DFT results

* trigonal In<sub>7</sub>Se<sub>2</sub>S<sub>7</sub> in P3m1: r2SCAN+rVV10 volume 24 Å^3/atom
* MgAlF5 in C2/c: r2SCAN magnetization M 0.0 μ_B/atom
* alpha-Mn<sub>3</sub>O<sub>4</sub>: r2SCAN+U volume 11 Å^3/atom [measured: volume = 11.21 Å³/atom (diffraction)]
* tetragonal NaCaCu<sub>2</sub>H<sub>6</sub> in P4/mmm: r2SCAN E<sub>f</sub> -0.3 eV per atom
* Na2W2O7 in C2: r2SCANh static ε<sub>r</sub> 12 [measured: Na2W2O7 (Cmce): static permittivity = 8.1 (ceramic, microwave frequency)]
* triclinic Y<sub>2</sub>Sc<sub>2</sub>Te<sub>2</sub>Se<sub>3</sub>S<sub>2</sub>(011) slab in P-1: r2SCAN ionisation energy 5.5 eV
* hexagonal GaAl<sub>3</sub> in P6<sub>3</sub>/mmc, spin-orbit: if heavy: r2SCAN with the coupling to phonons Sommerfeld constant from r2SCAN with any spin-orbit coupling correction included 5.13 mJ/(mol K²)
* cubic Ca<sub>2</sub>NiCuH<sub>6</sub> in Fm-3m: r2SCAN G-modulus 53 GPa, elastic modulus 134 GPa
* monoclinic Ca<sub>7</sub>LaPt<sub>2</sub> in C2: r2SCAN principal plasma energy ratio ħω_p,mid/ħω_p,max 0.93, solar absorptance α<sub>s</sub> (flat surface) 36 %, visible light transmittance of a film 10 nm thick 51 %, −ε′/ε″ (633 nm) 0.99, power reflection coefficient at 633 nm 66 %, ΔR between polarizations at 633 nm 5 points
* Zn(NO3)2 in R-3: HSE06 theoretical smallest valence-to-conduction band separation at the same k-point 5.19 eV
* Ti4Ge2N7 in R-3m: r2SCAN+rVV10 lowest principal plasma energy 0.28 eV, principal plasma energy ratio ħω_p,mid/ħω_p,max 1, solar absorptance α<sub>s</sub> (flat surface) 48 %, visible light transmittance of a film 10 nm thick 79 %, −ε′/ε″ (633 nm) 0.00, power reflection coefficient at 633 nm 14 %
* monoclinic Sr<sub>3</sub>Ca<sub>2</sub>YAlSn<sub>5</sub>O<sub>18</sub>(011) slab in P2<sub>1</sub>/m: r2SCAN ionisation energy 4.8 eV